- platinum digermanide (PtGe2) (Pnnm, No. 58): DFT (PBE) (remark: without LO-TO splitting) highest zone-center phonon 238 cm⁻¹
- bismuth oxyselenide (Bi2O2Se) (I4/mmm, No. 139), +0.8% biaxial strain in the (001) plane: MACE-MPA-0 (machine-learned potential) (remark: without LO-TO splitting) highest zone-center phonon 408 cm⁻¹
- indium monophosphide (InP): r2SCAN meta-GGA (remark: without LO-TO splitting) highest zone-center phonon 296 cm⁻¹; vs measured: highest zone-centre phonon = 302 cm⁻¹ (zinc blende, confocal micro-Raman)
- Cd2Zn2TeSe3 (Fmm2, No. 42): Stillinger-Weber (force field) (remark: without LO-TO splitting) highest zone-center phonon 306 cm⁻¹
- diamond cubic elemental lead: MACE-MPA-0 (machine-learned potential) (remark: without LO-TO splitting) highest zone-center phonon 96 cm⁻¹
- Ca3GeS (Pnma, No. 62): DFT (PBEsol) (remark: without LO-TO splitting) highest zone-center phonon 299 cm⁻¹
- AlGaSbAs (Cm, No. 8): PET-OMat-S (machine-learned potential) (remark: without LO-TO splitting) highest zone-center phonon 344 cm⁻¹
- indium yttrium aluminum nitride (InYAl2N4) (P-42m, No. 111): DFT (PBE) (remark: without LO-TO splitting) highest zone-center phonon 653 cm⁻¹
- ruthenium tungsten oxide (RuWO5) (Amm2, No. 38): SevenNet-l3i5 (machine-learned potential) (remark: without LO-TO splitting) highest zone-center phonon 838 cm⁻¹
- intermetallic HfPd2 (I4/mmm, No. 139), +2.4% biaxial strain in the (001) plane: DFT (PBE) (remark: without LO-TO splitting) highest zone-center phonon 186 cm⁻¹
- hafnium zirconium titanium oxide (HfZr2TiO8) (C222, No. 21), -0.8% uniaxial strain along [001]: PET-OMat-S (machine-learned potential) (remark: without LO-TO splitting) highest zone-center phonon 794 cm⁻¹
- palladium cobalt silicide (PdCo2Si6) (P-3m1, No. 164): DFT (PBEsol) (remark: without LO-TO splitting) highest zone-center phonon 380 cm⁻¹
- Sr2SbCl (P3m1), on the lattice of Ca2SbCl: DFT (PBE) (remark: without LO-TO splitting) highest zone-center phonon 230 cm⁻¹
- cubic caesium lead bromide, +5.4% shear strain between [001] and [110]: DFT (PBEsol) (remark: without LO-TO splitting) highest zone-center phonon 95 cm⁻¹
- rock-salt TiC (Fm-3m), at 8 GPa: GFN1-xTB (tight binding) (remark: without LO-TO splitting) highest zone-center phonon 412 cm⁻¹
- Sc2GaAlO6 (R3): MACE-MPA-0 (machine-learned potential) (remark: without LO-TO splitting) highest zone-center phonon 655 cm⁻¹
- zinc-blende AlAs (F-43m), -1.2% uniaxial strain along [001]: DFT (PBE) (remark: without LO-TO splitting) highest zone-center phonon 348 cm⁻¹; vs measured: unstrained AlAs (zinc blende, F-43m): highest zone-centre phonon = 363 cm⁻¹ (Raman)
- InBAl4N6 (Cm, No. 8): MACE-MPA-0 (machine-learned potential) (remark: without LO-TO splitting) highest zone-center phonon 871 cm⁻¹
- PbSiC2 (P3m1, No. 156), -0.5% biaxial strain in the (10-10) plane: PET-OMat-S (machine-learned potential) (remark: without LO-TO splitting) highest zone-center phonon 780 cm⁻¹
- SiGe7 (Pmm2), +1.5% shear strain between [100] and [010]: DFT (PBE) (remark: without LO-TO splitting) highest zone-center phonon 372 cm⁻¹
- scandium bismuth iron oxide (ScBi2FeO6) (R3, No. 146), +1.5% uniaxial strain along [0001]: DFT (PBEsol) (remark: not the ground state; without LO-TO splitting) highest zone-center phonon 630 cm⁻¹
- HfSiC2 (P3m1, No. 156): MACE-MPA-0 (machine-learned potential) (remark: without LO-TO splitting) highest zone-center phonon 748 cm⁻¹
- hafnium zirconium carbide (HfZrC2) (P4/mmm, No. 123), -4.5% uniaxial strain along [100]: PET-OMAD-S (machine-learned potential) (remark: without LO-TO splitting) highest zone-center phonon 558 cm⁻¹
- cadmium copper oxide (CdCuO2) (R3m, No. 160): MACE-MPA-0 (machine-learned potential) (remark: without LO-TO splitting) highest zone-center phonon 462 cm⁻¹
- tin silicide (SnSi5) (P3m1, No. 156), +1% biaxial strain in the (0001) plane: PET-MAD-S 1.6 (machine-learned potential) (remark: without LO-TO splitting) highest zone-center phonon 492 cm⁻¹
- titanium vanadium niobium oxide (TiV2NbO8) (Cmm2, No. 35): PET-OMat-S (machine-learned potential) (remark: without LO-TO splitting) highest zone-center phonon 842 cm⁻¹
- Au2Pb (Fd-3m), +2% biaxial strain in the (001) plane, other dimensions held: DFT (PBEsol) (remark: without LO-TO splitting) highest zone-center phonon 166 cm⁻¹
- fluorite-type cobalt disilicide: AM05 (remark: without LO-TO splitting) highest zone-center phonon 355 cm⁻¹
- lithium chloride (LiCl) (P63mc, No. 186): r2SCAN meta-GGA (remark: without LO-TO splitting) highest zone-center phonon 378 cm⁻¹; vs measured: LiCl (Fm-3m): highest zone-centre phonon = 201 cm⁻¹ (film, far-infrared transmission)
- NBT (NaBiTi2O6) (R3, No. 146), +1.6% uniaxial strain along [0001], other dimensions held: DFT (PBEsol) (remark: without LO-TO splitting) highest zone-center phonon 793 cm⁻¹
- TaMn2 (P63/mmc), -0.8% biaxial strain in the (0001) plane: CHGNet 0.3.0 (machine-learned potential) (remark: without LO-TO splitting) highest zone-center phonon 229 cm⁻¹
- HfSSe (P2/m, No. 10): PBE+D3(BJ) (remark: without LO-TO splitting) highest zone-center phonon 310 cm⁻¹